DFT results

Crystal	Symmetry	Case	Functional	Result	lab value
Sc3Zr4Ir4Cu3Sn3Sb4	C2	-	r²SCAN	mean atomic volume 21 Å³ per atom	-
ScRhSe	F-43m	-	r²SCAN	E_f -1.2 eV atom⁻¹	-
NiNb2O6	P4_2/mnm	(1 1 0) facet	r2SCAN+U	ionization potential (IP) 7.0 eV	-
HgGa2S4	I-4	-	HSE06+D3	computed bandgap 2.8 eV	band gap = 2.84 eV